In2GaAlAs4 [Cm] by PET-MAD-S 1.6+D3(BJ) (machine-learned potential) → cell volume per atom 25.1 Å^3/atom
SrPb3 [Pm-3m] by MACE-MPA-0 (machine-learned potential) → longitudinal wave velocity of the polycrystalline aggregate 2.400 km/s, shear sound speed (polycrystalline) 1.333 km/s, θD from elastic constants 139.1 K; vs lab value: Debye temperature 135 K (by heat capacity, on a polycrystal)
w-BN [P6_3mc] by HSEsol → calculated lowest direct bandgap 9.828 eV; vs lab value: BN (hexagonal layered, P63/mmc): smallest direct gap 6.36 eV (film, 300 K, photocurrent excitation spectroscopy)
CoNiSnSi [P4mm] by PBE → calculated electronic band gap 0.00 eV
WCu [P4/nmm], lattice fixed to that of TiCu by PBE → mean distance to the closest neighbouring atom 2.580 Å, average W-site bond length (14 nearest neighbors) 2.854 Å
Cd3ZnS2Se2 [Pm], biaxially strained by +2.4% in the (001) plane, cell otherwise fixed by PBEsol → harmonic mean of the directional hole effective masses 0.206 m₀, energy difference ΔE with respect to the unstrained lattice 10.59 meV per atom, mean in-plane stress (negative in compression) 2.948 GPa
Cd4SeTe3 [I-42m] by PBEsol → CBM effective mass 0.05 m₀
Mn6Hg2CN [P4/mmm] by PBE → cell volume per atom 13.1 Å^3/atom
WTi3O8 [C2/m], +2.25% biaxial strain in the (010) plane by PBE → cell volume per atom 11.3 Å^3/atom
ScGaAl2N4 [Pm], +3% biaxial strain in the (010) plane by HSE06 → calculated lowest direct bandgap 4.217 eV
AlB2-type TaB2 by CHGNet 0.3.0 (machine-learned potential) (remark: without LO-TO splitting) → ω_max(Γ) 626 cm-1
CuIn [R-3m], at p = 10 GPa by PBEsol → calculated electronic band gap 0.00 eV
Ni4GeSi3 [Pm] by PBE → cell volume per atom 12.6 Å^3/atom
TaCd3 [Pm-3m], -1% biaxial strain in the (001) plane by PET-OMat-S (machine-learned potential) → cell volume per atom 19.7 Å^3/atom
rock salt NbC [Fm-3m], lattice fixed to that of NbN by PBEsol → N(E) within ~0.2 eV of EF 0.341 states/eV per atom, mean Fermi speed 8.502 10⁵ m/s
LaY2LuO6 [P3m1], uniaxially strained by +4.5% along [0001] by PBE → average strain perpendicular to the loading direction -1.063 %
YSc2InN4 [I4/mmm], -3% uniaxial strain along [110] by PBE (remark: doubtful) → average ε∞ 10.37, n_avg (long-wavelength limit, mean over directions) 3.220
Sc3InN4 [C2/m] by PBE → cell volume per atom 11.9 Å^3/atom
Hf4PtCd [C2/m] by LDA → N(E) within ~0.2 eV of EF 0.629 states/eV per atom
cubic Laves phase Pt2La by PBEsol → E_form -1.08 eV/atom
Sn2GeC [P-4m2], at p = 6 GPa by r2SCAN → N(E) within ~0.2 eV of EF 0.113 states/eV per atom
ZrMoN2 [P-3m1], +2% [0001] uniaxial strain, lateral dimensions fixed by PBEsol → N(E) within ~0.2 eV of EF 0.297 states/eV per atom, energy difference ΔE with respect to the unstrained lattice 9.228 meV per atom, stress along the uniaxial loading direction (positive for tension) 13.65 GPa
SnTaMoSe6 [P3m1] by PBE → N(E) within ~0.2 eV of EF 0.385 states/eV per atom
P-AuBr, -2.4% equibiaxial strain in (001) by r2SCAN+D3(BJ) → harmonic mean of the directional hole effective masses 0.534 m₀, energy difference ΔE with respect to the unstrained lattice 3.584 meV per atom, mean in-plane stress (negative in compression) -0.923 GPa